{"compound": "CsO3Cl", "space_group": "#160", "system": "+1.5% isotropic strain within the (11-20) plane", "method": "DFT (PBE)", "remark": "without LO-TO splitting", "highest zone-center phonon frequency [cm-1]": 878}
{"compound": "SiGe", "space_group": "#51", "system": "-0.5% isotropic strain within the (001) plane", "method": "DFT (PBE)", "remark": "without LO-TO splitting", "highest zone-center phonon frequency [cm-1]": 471, "experiment": "Si0.5Ge0.5 (diamond-type random alloy, Fd-3m): highest zone-centre phonon = 490 cm⁻¹ (film, 300 K, Raman scattering)"}